Computed values

Co2Ni3Cu2Al7 (Amm2), -3% biaxial strain in the (010) plane
functional: r2SCAN
lattice constant a: 2.763 Å
lattice constant b: 4.145 Å
lattice constant c: 27.79 Å
density: 6.363 g/cm³
mean distance to the nearest neighbour: 2.400 Å
shortest distance from Al to its first shell of neighbours: 2.363 Å

PtCu₂ (P3̄m1)
functional: rMS-RPBEl
density of states within about 0.2 eV of the Fermi level: 0.341 states/eV per atom
mean Fermi velocity: 8.525 10⁵ m/s

InGaPAs (P222₁)
functional: HSE06
density: 4.982 g/cm³
mean distance to the nearest neighbour: 2.460 Å

Ni9InSn2 (P-6m2)
functional: LDA
density of states within about 0.4 eV of the Fermi level: 1.406 states/eV per atom
spin polarisation near the Fermi level: -40.83 %
largest spin moment on one atom: 0.649 μB

IrInF6 (R-3m)
functional: optB88-vdW
remark: doubtful: it includes the strain energy of another functional's geometry
formation energy: -1.8 eV/atom

C₂₀H₁₀N₄O₂ (P1̄), at 4 GPa
functional: rVV10
mean electron effective mass: 1.27 m_e

HfNi (R3̄m)
functional: N12-SX
remark: doubtful: it includes the strain energy of another functional's geometry
energy relative to the P31m structure: 320.0 meV/atom

VTa₂ (I4/mmm)
functional: r2SCAN
elastic constant C13: 161.0 GPa
elastic constant C33: 273.5 GPa
elastic constant C44: 49.95 GPa
Poisson's ratio (Hill average): 0.381
longitudinal speed of sound in a polycrystal: 4.373 km/s
transverse speed of sound in a polycrystal: 1.920 km/s

PbFeCu (P4/nmm)
functional: PBEsol
elastic constant C13: 64.55 GPa
elastic constant C33: 124.3 GPa
elastic constant C44: 45.80 GPa
largest spin moment on one atom: 2.386 μB
orbital moment of the most magnetic element: 0.061 μB
Poisson's ratio (Hill average): 0.329

Ni₂ScB₂C (I4/mmm)
functional: PBEsol+SOC
density of states within about 0.4 eV of the Fermi level: 0.444 states/eV per atom

C₄H₆O₂ (Fdd2)
functional: r²SCAN+D3(BJ)
remark: doubtful
volume: 9 Å³/atom

Ti₂BaO₅ (C2/m), at 8 GPa
functional: r2SCAN
volume: 12 Å³/atom
observed: Ti2BaO5 (C2/m) at ambient pressure: volume = 12.68 Å³/atom (diffraction)

LuLa3O (Pm-3m)
functional: HSE06
theoretical band gap: 0.0 eV

Mo₂VSe₂Te₄ (P3m1)
functional: SCAN+rVV10
largest spin moment on one atom: 1.383 μB

Hf₃S₂SeTe₃ (R3)
functional: r2SCAN
remark: doubtful: it includes the strain energy of another functional's geometry
formation energy: -1.3 eV/atom

Al₃InN₄ (R3m)
functional: SCAN+rVV10
theoretical smallest direct gap: 1.688 eV